Calculated properties

Compound, Symmetry, Case, lab value, Method, Remark, Result
BiGeTe3, "P-31m, trigonal", temperature: 300, -, Boltzmann equation in r2SCAN+rVV10, -, "mean lattice thermal conductivity at 300 K by the Boltzmann equation in r2SCAN 2.21 W/(m K); lattice thermal conductivity in its worst direction at 300 K by the Boltzmann equation in r2SCAN 0.93 W/(m K); ratio of the best direction's lattice thermal conductivity to the worst's at 300 K by the Boltzmann equation in r2SCAN 3.07; mean width of the phonons, as a share of their frequency, at 300 K by the Boltzmann equation in r2SCAN 1.47 %; share of the lattice thermal conductivity that is tunnelling between modes at 300 K by the Boltzmann equation in r2SCAN 3.97 %"
Ag4Sn, "R-3m, rhombohedral", -, -, r2SCAN+rVV10, -, volume 18.2 Å³/atom
CaCuPt2O6, "C2/m, monoclinic", -, -, r2SCAN+U, -, shear modulus 50 GPa; Young's modulus 128 GPa
zircon-type ZrSiO4, -, -, band gap 7.1 eV (estimate from synchrotron-excited luminescence spectra), r2SCAN meta-GGA, -, theoretical band gap 5.25 eV
TlTbF4, "P3m1, trigonal", -, -, r2SCAN meta-GGA, 4f moments left out, net magnetic moment 0.00 μB/atom
Rb6Cr7Te10, "Amm2, orthorhombic", temperature: 300, -, Boltzmann equation in r2SCAN, -, "mean width of the phonons, as a share of their frequency, in r2SCAN at 300 K 5.1 %; share of the lattice thermal conductivity that is tunnelling between modes in r2SCAN at 300 K 33 %"
K2BaBi2, "R-3m, rhombohedral", -, -, r2SCAN+rVV10, -, net magnetic moment 0.00 μB/atom
NaLiV2Mo2O12, "P-1, triclinic", -, -, r2SCAN+rVV10, -, volume 11.9 Å³/atom
AuSbS2, "C2/c, monoclinic", -, -, r2SCAN meta-GGA, -, bulk modulus 11 GPa
lanthanum(III) tungstate, "P-42_1m, tetragonal", -, -, "r2SCAN0, of the electrons alone, at long wavelengths", -, birefringence 0.036; refractive index 1.677
LiSb3O8, "P2_1/c, monoclinic", -, -, r2SCAN meta-GGA, -, density 6.10 g/cm³; energy above competing phases -58 meV/atom; cohesive energy 4.28 eV/atom
K2AuAl3Te6, "C2/c, monoclinic", -, -, HSE06 hybrid DFT, -, theoretical band gap 2.42 eV
Cs6Cu2Si2Te7Se, Pm, -, -, r2SCAN meta-GGA, -, net magnetic moment 0.00 μB/atom
RbBaIn2(PO4)3, P213, -, -, HSE06 hybrid DFT, -, volume 14.1 Å³/atom
bismuth triborate, "C222_1, orthorhombic", -, -, HSE06 hybrid DFT, -, formation energy -2.18 eV/atom
LiCuSi, "P6_3/mmc, hexagonal", -, -, r2SCAN meta-GGA, -, resistivity at 300 K of a square wire 8 nm wide in r2SCAN 23.5 μΩ cm
Be2Si8C9, "P3m1, trigonal", -, -, time-dependent r2SCAN, -, main peak of electron energy loss by TDDFT 22.5 eV
Ti3GaC2 MAX phase, -, (20-21) surface plane, -, r2SCAN meta-GGA, -, surface energy 2.23 J/m2
aluminum perrhenate, "R3c, rhombohedral", -, -, r2SCANh, without LO-TO splitting, highest zone-center phonon frequency 1078 cm-1
SrZrN2, "R-3m, rhombohedral", "temperature: 300, bands: hse06, carriers: electrons, doping: 19", -, "AMSET without the carriers' screening of phonons (r2SCAN's bands fitted to HSE06's, with spin-orbit coupling)", -, mobility of electrons at 300 K by AMSET 265 cm²/(V s); mobility of electrons at 300 K by AMSET along the second-best axis 263 cm²/(V s); share of polar phonons in the pure crystal's scattering of electrons at 300 K 96 %; rate at which polar phonons scatter electrons in the pure crystal at 300 K 21.0 per ps; mobility with 10¹⁹ electrons per cm³ at 300 K by AMSET 207 cm²/(V s); conductivity with 10¹⁹ electrons per cm³ at 300 K by AMSET 332 S/cm
3R-cuprous ferrite, -, -, "ordered moment 4.4 μB (delafosite, for Fe), saturation moment per atom 1.25 μB (delafossite, rhombohedral, powder, in a saturating field, 8 K, pulsed-field magnetization)", r2SCAN+U, -, largest atomic moment 4.00 μB; magnetisation 0.00 T; lead of parallel spins over the best other order -10 meV per magnetic atom
KMoSbO5, "P2_1/c, monoclinic", (120) surface plane, -, r2SCAN+rVV10, -, surface energy 0.41 J/m2
chalcopyrite zinc tin nitride, -, temperature: 300, -, r2SCAN+rVV10, -, lattice thermal conductivity along c at 300 K by the Boltzmann equation in r2SCAN 54.79 W/(m K)
Al2SnO5, "Cm, monoclinic", "temperature: 300, grain: 20", -, Boltzmann equation in r2SCAN, -, "mean lattice thermal conductivity at 300 K by the Boltzmann equation in r2SCAN 23.65 W/(m K); lattice thermal conductivity in its worst direction at 300 K by the Boltzmann equation in r2SCAN 12.01 W/(m K); ratio of the best direction's lattice thermal conductivity to the worst's at 300 K by the Boltzmann equation in r2SCAN 3.23; mean width of the phonons, as a share of their frequency, at 300 K by the Boltzmann equation in r2SCAN 0.96 %; share of the lattice thermal conductivity that is tunnelling between modes at 300 K by the Boltzmann equation in r2SCAN 0.94 %; mean lattice thermal conductivity in r2SCAN at 300 K in grains of 20 nm 7.7 W/(m K)"